tetragonal O6SnSr2Zr (I4/m, No. 87), (100) surface, 11.6 Å thick film
functional: PBE
γ_surf: 1.05 J m⁻²

orthorhombic CoB (cobalt monoboride) (Pnma, No. 62)
functional: r²SCAN
cell volume per atom: 7.6 Å³ per atom
experiment: volume 7.86 Å³/atom (diffraction)

rhombohedral Ag (metallic silver) (R-3m, No. 166), (11-20) surface, 7.1 Å thick film
functional: LDA (VWN)
computed electronic band gap: 0.00 eV
experiment: bulk Ag (phase not stated): band gap 0 eV (a metal, no gap)

HfO2 (Pca21), (100) surface, 7.8 Å film
functional: SevenNet-l3i5 (machine-learned potential)
remark: doubtful: the cells may differ in a second way, such as a distortion that only some of them made, so their differences needn't come from the stated change
γ_surf: 1.09 J m⁻²

ScIn2Cu3O6 (C2/m), (010) surface, 14.8 Å film
functional: PBEsol
γ_surf: 0.96 J m⁻²

ZrO2 (zirconium(IV) oxide), (100) surface slab, roughly 9 Å in thickness, outermost Zr sites occupied by Sn
functional: BLYP
electron affinity χ: 5.06 eV

tetragonal TaAs (tantalum monoarsenide) (I41md, No. 109), (110) surface, 4.9 Å thick film
functional: PBE
γ_surf: 1.48 J m⁻²

Bi4PO4Cl (C2/m)
functional: PBE
formation energy: -0.90 eV/atom

monoclinic CdMg2O4Zn (Cm, No. 8), (010) surface, 8.4 Å thick film
functional: r²SCAN
electron affinity χ: 3.81 eV

tetragonal Mn2NiSi (I-4m2, No. 119)
functional: PBEsol
remark: doubtful
magnetic moment: 0.10 μ_B/atom

CoAl (R-3m), neutral Co-on-Al antisite, 32-atom cell
functional: PBEsol
electronic density of states near the Fermi level (within about 0.4 eV): 0.980 states/eV per atom
degree of spin polarisation around EF: -29.91 %
net magnetic moment of the simulation cell (spin only): 11.08 μ_B
largest atomic spin magnetic moment: 1.108 μ_B

Ta2WMoAl12 (Pmmm)
functional: LAK
remark: doubtful
electronic density of states near the Fermi level (within about 0.4 eV): 0.339 states/eV per atom

orthorhombic CGe2Si2Sn (Imm2, No. 44), (010) surface, 7.7 Å thick film
functional: LDA
γ_surf: 1.22 J m⁻²

NaFeO2 (P41212), Ni substituting for Fe, 1 in 8
functional: BLYP
net magnetic moment of the simulation cell (spin only): 2 μ_B
largest atomic spin magnetic moment: 3.483 μ_B

hexagonal MoTe4W (P-6m2, No. 187), neutral antisite W on the Te sublattice (next to 3 W), relative to the pure elements, supercell of 24 atoms
functional: PET-OMat-S (machine-learned potential)
remark: doubtful: it includes the strain energy of another functional's geometry
defect formation energy: 4.32 eV

GaAl3PSb3 (Cm), (010) surface, 6.3 Å film
functional: PW91
electron affinity χ: 4.83 eV